1. zinc-blende Ge0.5Si0.5, interstitial Ar, in the growth limit that most favours this defect: r2SCAN with HSE06 band edges energy of formation for net charge 0 with the electron chemical potential at the VBM 5.94 eV
2. NaLuS2 in R-3m, Mg on Lu's site: r2SCAN with HSE06 band edges unpaired electron count at charge +1 0.00, unpaired electron count at charge 0 1, unpaired electron count at charge -1 0.00
3. Ag2PO3F in C2/c, N on O's site, site 8f at 0.18 0.34 0.32: r2SCAN with HSE06 band edges (remark: further charges may be stable) transition level ε(0/−) measured from the VBM 1.54 eV, transition level ε(0/−) measured down from the CBM 1.13 eV
4. LaAuGe in P63mc, (0001) surface, ending in half a plane of La over Au and, on the other side, ending in half a plane of La over Ge: DFT-r2SCAN mean E_surf 1.26 J m⁻², directionally averaged mean tensile surface stress f 0.3 N/m
5. Rb2HgO2(101) surface in No. 139, top layer Rb, then O: DFT-r2SCAN E_surf 0.33 J m⁻²
6. ordered ZnSiAs0.5P1.5 in No. 5, vacant P site, site 2b, x/a = 0, y/b = 0.74, z/c = 0.5: r2SCAN with HSE06 band edges transition level ε(+/0) measured from the VBM 0.91 eV, transition level ε(+/0) measured down from the CBM 0.99 eV, transition level ε(0/−) measured from the VBM 1.05 eV, transition level ε(0/−) measured down from the CBM 0.85 eV
7. ordered Ga0.5Al0.5Sb in No. 160, Sb self-interstitial: r2SCAN+rVV10 with HSE06 band edges unpaired electron count at charge +1 0.00, unpaired electron count at charge 0 1, unpaired electron count at charge -1 0.00
8. LaInGeS4 in P21, self-trapped hole: r2SCAN+rVV10 self-trapping energy 0.22 eV, E_t − E_v 0.89 eV, lattice deformation energy 0.67 eV, activation energy for hopping 0.20 eV
9. Y3Au(001) surface in No. 62, top layer Au, then Y: DFT-r2SCAN work function φ 3.43 eV
10. ScAsS3 in No. 62, S-on-As antisite: r2SCAN+rVV10 with HSE06 band edges unpaired electron count at charge +1 0.00, unpaired electron count at charge 0 1, unpaired electron count at charge -1 0.00
11. BaSi2O5 in Pnma: DFT-r2SCAN mean atomic volume 15.1 A^3/atom; vs measured: volume = 15.05 Å³/atom (diffraction)
12. α-B6O, substitutional F on the O site: r2SCAN with HSE06 band edges emission linewidth at 300 K for hole capture by the 0 charge state 0.29 eV